Crystal	Symmetry	Case	Functional	Remark	Result	experiment
ScInAlN3	P3m1	-	PET-OMat-S (machine-learned potential)	-	Hill shear modulus 109.9 GPa; Young's modulus (Voigt–Reuss–Hill average) 276.9 GPa; C11 359.4 GPa; C12 131.0 GPa; C13 85.07 GPa; C33 406.6 GPa	-
MgCN2 (magnesium cyanamide)	R-3m, no. 166	+1.2% biaxial strain in the (0001) plane	r²SCAN	-	unit-cell parameter a 3.295 angstrom; c 14.08 angstrom; mass density 2.422 g/cm^3; mean nearest-neighbour distance 1.472 angstrom; shortest N–neighbor distance in the first coordination shell 1.227 angstrom; distance from N to its farthest first-shell neighbor 1.227 angstrom	unstrained MgCN2 (R-3m): a = 3.273, c = 14.128 Å (powder X-ray diffraction)
indium scandium aluminum nitride InScAl2N4	I-4, no. 82	-	PET-MAD-S 1.6 (machine-learned potential)	-	C44 122.6 GPa; Poisson's ratio (Voigt–Reuss–Hill average) 0.298; longitudinal acoustic velocity (polycrystalline average) 7.890 km s⁻¹; polycrystalline shear wave velocity 4.234 km s⁻¹; θD from the mean sound velocity 605.9 K	-
PbPtSeTe	R3m	-	PBEsol	-	average volume per atom 24.9 Å³/atom	-
Ta2VCN2	Amm2, no. 38	-	PBEsol	-	longitudinal acoustic velocity (polycrystalline average) 6.875 km s⁻¹; polycrystalline shear wave velocity 3.892 km s⁻¹; θD from the mean sound velocity 581.2 K	-
zinc-blende HfC	F-43m	-	PBEsol	-	bulk modulus B0 164 GPa	HfC (Fm-3m): bulk modulus 242 GPa (room-temperature experiment of Brown et al. 1966)
zinc-blende gallium antimonide	F-43m, no. 216	at 0.5 GPa	r²SCAN	-	average volume per atom 28.4 Å³/atom	-
γ-TiAl	P4/mmm	-	EAM (force field)	-	average volume per atom 16.7 Å³/atom	-
B2 PdCu	Pm-3m, no. 221	+2% uniaxial strain along [110], other dimensions held	PBEsol	-	wavenumber of the lowest-lying optical phonon at the Brillouin zone centre (negative if imaginary) 204.3 1/cm; λe-ph 0.122; electron mean free path at 300 K 26.35 nm	-
Lu-Ni-Ga compound LuNi2Ga2	I4/mmm, no. 139	-	r²SCAN	doubtful	c 10.01 angstrom	-
LuH2 (lutetium dihydride)	Fm-3m, no. 225	on the lattice of LaH2	PBE	-	bulk modulus B0 16 GPa	-
nickel cobalt silicide NiCoSi2	P4/mmm, no. 123	on the lattice of RuCoSi2	r²SCAN	-	near-Fermi-level density of states (DOS, window half-width ≈ 0.2 eV) 0.587 states/eV per atom; mean magnitude of the group velocity on the Fermi surface 3.821 10⁵ m/s	-
ordered In0.25Ga0.75Sb	P-43m, no. 215	-	PBEsol	-	average volume per atom 30.1 Å³/atom	-
YNi2B2C (yttrium nickel borocarbide)	I4/mmm, no. 139	-3% biaxial strain in the (001) plane, other dimensions held	PBEsol	-	near-Fermi-level density of states (DOS, window half-width ≈ 0.2 eV) 0.465 states/eV per atom; ħω_p (directional average) 4.764 eV; ωp (basal plane) 4.817 eV; c-axis Drude plasma frequency 4.657 eV; direction-averaged resistivity scaling figure of merit (ρ0λ) 9.789 10⁻¹⁶ Ω m²; ρ0λ within the basal plane 9.745 10⁻¹⁶ Ω m²	unstrained YNi2B2C (I4/mmm): plasma energy 4.25 eV (reflectance and EELS), plasma energy 4.25 eV (by reflectance and electron energy loss)
fluorite-type SnO2	Fm-3m	-	PBEsol	-	formation energy per atom -1.56 eV atom⁻¹	SnO2 (rutile, P42/mnm): formation enthalpy -138.8 kcal/mol
hawleyite (cadmium sulfide)	-	-0.75% biaxial strain in the (111) plane	LDA	-	average volume per atom 23.8 Å³/atom	unstrained CdS (F-43m): volume 24.81 Å³/atom (diffraction)